formula; symmetry; case; functional; remark; result; measured
t-hafnia; -; point defect V_Hf×, 24-atom simulation cell; GGA-PBEsol; doubtful; net spin moment of the cell 4 μB; -
monoclinic Na3In2CoO6; C2/m; point defect N_O (6-fold site), with 5.56% nitrogen; GGA-PBEsol; -; "net spin moment of the cell 1 μB; largest spin moment on one atom 0.443 μB"; -
rhombohedral LaAlH6 (11-20) surface; R-3m; 16.1 Å thin film; GGA-PBEsol; -; electron affinity 3.3 eV; -
cubic Mg4SO3; Pm-3m; -; GGA-PBEsol; -; volume 12 Å³/atom; -
hexagonal Pt2Si3 (11-20) surface; P63/mmc; 3.9 Å thin film; GGA-PBE; -; surface energy 1.2 J/m2; -
monoclinic Mg2CdHgTe4; Pm; point defect V_Mg× (site 1 of 2), 32-atom simulation cell; r²SCAN; -; "mean outward shift of the defect site's first shell of neighbours -0.193 Å; largest shift of a host atom 0.289 Å"; -
monoclinic tetratantalum hafnium pentacarbide (HfTa4C5); C2/m; -; r²SCAN; doubtful: it includes the strain energy of another functional's geometry; energy of formation -0.8 eV/atom; -
molybdenum disulphide (MoS2); -; point defect S_Mo× in a sheet, -2.4% in-plane biaxial strain, 36-atom supercell, S-rich conditions; PET-OMat-S (machine-learned potential); -; defect formation energy 3.7 eV; -
TiTaC2; P4/mmm; -; r²SCAN; -; "lattice constant a 3.122 Å; lattice constant c 4.390 Å"; -
CuSe; P4/nmm; sheet, 1 layer; PBE+D3(BJ); -; cleavage energy 0.8 J/m2; -
trigonal InGaSSe; P3m1; point defect Br_S (next to 3 In), substituted fraction x = 1/8; revPBE+D3(BJ); doubtful; "net spin moment of the cell 0.000 μB; largest spin moment on one atom 0.000 μB"; -
rhombohedral In2GaAl2P5; R3m; -; SevenNet-0 (machine-learned potential); -; bulk modulus 71 GPa; -
SrHfRu4Si4; C2/m; (010) surface, 4.1 Å film; PET-MAD-S 1.6 (machine-learned potential); -; surface energy 2.0 J/m2; -
tetragonal ordered Cd0.5Hg0.5S; P-4m2; -; r²SCAN; -; "lattice constant a 4.186 Å; lattice constant c 5.891 Å"; -
orthorhombic TiPtGe2; Pmn21; -; GGA-PBEsol; -; density of states within about 0.2 eV of the Fermi level 0.408 states/eV per atom; -
Fe2GeSi; P21; (100) surface, 4.6 Å film; r²SCAN; -; net moment 1.1 μB/atom; -
trigonal Mg3Zn2CdTe6; P31m; -; PET-OMat-S (machine-learned potential); -; "shear modulus (Hill average) 14.80 GPa; Young's modulus (Hill average) 39.07 GPa; highest zone-centre vibration of the computed cell 248.2 cm⁻¹; energy of mixing from MgZnTe2 and MgCdTe2 in the P3m1 structure -3.162 meV/atom; Poisson's ratio (Hill average) 0.320; longitudinal speed of sound in a polycrystal 3.517 km/s"; -
tetragonal aluminum (Al); I4/mmm; -; PET-MAD-S 1.6 (machine-learned potential); -; volume 16 Å³/atom; Al (Fm-3m): volume = 16.41 Å³/atom (diffraction)
AgTe2Se; I4/mmm; -; WC; doubtful: it includes the strain energy of another functional's geometry; energy of mixing from AgTe3 and AgSe3 in the Im-3m structure -24.60 meV/atom; -
ZrCuSi2; P4/nmm; (100) surface, 7.4 Å film; GGA-PBEsol; -; work function 4.4 eV; -
triclinic H5AsP2O10; P-1; -; r2SCAN+D3(BJ); -; "density 2.970 g/cm³; mean distance to the nearest neighbour 1.247 Å; lattice constant a 4.532 Å; lattice constant b 5.535 Å; lattice constant c 6.985 Å; mean distance from As to its 4 nearest neighbours 1.804 Å"; -
tetragonal ordered AlP0.5As0.5; P-4m2; point defect O_P, substituted fraction x = 1/8; GGA-PBE; -; "lattice constant a 3.934 Å; lattice constant c 5.537 Å; mean distance from the doped site to its 4 nearest neighbours 2.097 Å; change in volume per atom -3.297 %"; -
tetragonal FeCoNi (100) surface; I4mm; 3.7 Å thin film; GGA-PBEsol; -; "mean distance to the nearest neighbour 2.321 Å; distance between the film's outermost nuclei 2.355 Å; shortest distance between two atoms 2.198 Å"; -
tetragonal germanium arsenide (GeAs); P4/mmm; -; MACE-MPA-0 (machine-learned potential); -; volume 20 Å³/atom; -